Calculated properties

We ran PBE on Re₃Ga [P6₃/mmc, no. 194] and found that its formation enthalpy is 0.05 eV per atom.
When Sr3SnS4 [Fmm2] is calculated with r²SCAN, the formation enthalpy is -1.96 eV per atom.
When AgBr₈ [C2/m, no. 12] is calculated with vdW-DF3-opt2, the formation enthalpy is -0.06 eV per atom.
We ran r²SCAN on TaNb2 [I4/mmm] and found that its formation enthalpy is 0.00 eV per atom.
When HgNb₃S₆ [P6̄m2, no. 187] is calculated with r²SCAN, the formation enthalpy is -1.06 eV per atom.
When Li3AlF6 [R3] is calculated with r²SCAN, the formation enthalpy is -3.47 eV per atom. In the lab, Li3AlF6 (B) shows a formation enthalpy of -808.7 kcal/mol (298 K).
When LaCuZnSbP [P3m1, no. 156] is calculated with PBE, the formation enthalpy is -0.63 eV per atom.
We ran r2SCAN+U on NaFeF₃ [Cc, no. 9] and found that its formation enthalpy is -2.71 eV per atom.
We ran r2SCAN+rVV10 on TiO(C₂O₄) [Imm2, no. 44] and found that its formation enthalpy is -1.86 eV per atom.
When Cs₂K₈U₅O₂₀ [Pmmn, no. 59] is calculated with r2SCAN+rVV10, the formation enthalpy is -2.86 eV per atom.
When Ga₃BO₆ [Pna2₁, no. 33] is calculated with r²SCAN, the formation enthalpy is -2.12 eV per atom.
When BiGaO3 [R3c] is calculated with r²SCAN, the formation enthalpy is -1.65 eV per atom.
When BaB₂S₄ [I422, no. 97] is calculated with r2SCAN+rVV10, the formation enthalpy is -1.13 eV per atom.
We ran r2SCAN+rVV10 on MgGe₂Sb₂S₂ [P3̄m1, no. 164] and found that its formation enthalpy is -0.51 eV per atom.
We ran r²SCAN on TlAu₂InS₄ [P2/m, no. 10] and found that its formation enthalpy is -0.32 eV per atom.
We ran r²SCAN on SrHg₂Tl [P4/mmm, no. 123] and found that its formation enthalpy is -0.37 eV per atom.
When Ga(NH3)I3 [R3] is calculated with r2SCAN+D4, the formation enthalpy is -0.55 eV per atom. When Ga(NH3)I3 (phase not stated) is measured, the formation enthalpy is -379 kJ/mol (298 K).
When Mg₂MnCrTe₄ [C2, no. 5] is calculated with r2SCAN+rVV10, the formation enthalpy is -0.63 eV per atom.
We ran r²SCAN on Zn₂NCl [I4̄2d, no. 122] and found that its formation enthalpy is -0.63 eV per atom.
We ran PBE on Y2MgPd2 [P4/mbm] and found that its formation enthalpy is -0.78 eV per atom.
When KPt₃P₄ [P6/mmm, no. 191] is calculated with r²SCAN, the formation enthalpy is -0.54 eV per atom.
We ran r²SCAN on rhombohedral PbZrO₃ [R3m, no. 160] and found that its formation enthalpy is -2.71 eV per atom.
When Bi(BF₄)F₂ [Cm, no. 8] is calculated with r2SCAN+rVV10, the formation enthalpy is -2.82 eV per atom.
We ran r²SCAN on Ga₄GeSiS₄ [R3m, no. 160] and found that its formation enthalpy is -0.59 eV per atom.
We ran r2SCAN+rVV10 on Li₂PtH₄ [P4₂/mnm, no. 136] and found that its formation enthalpy is -0.45 eV per atom.
When NaLi₄ [R3̄m, no. 166] is calculated with PBE, the formation enthalpy is 0.04 eV per atom.
We ran r²SCAN on Rb₂UZrO₆ [P4mm, no. 99] and found that its formation enthalpy is -3.07 eV per atom.
When tetragonal ThAs₂ is calculated with LDA, the formation enthalpy is -1.07 eV per atom.
When Y₅Ru₂ [C2/c, no. 15] is calculated with r²SCAN, the formation enthalpy is -0.32 eV per atom. When it is measured, the formation enthalpy is -0.2829 eV/atom (powder, direct synthesis calorimetry at 1473 K).
We ran r²SCAN on Li₂PdP [P6₃/mmc, no. 194] and found that its formation enthalpy is -0.72 eV per atom.
We ran r2SCAN+rVV10 on HfS2 [R-3m] and found that its formation enthalpy is -1.80 eV per atom.
When NaPdGeH [P4/nmm, no. 129] is calculated with r²SCAN, the formation enthalpy is -0.08 eV per atom.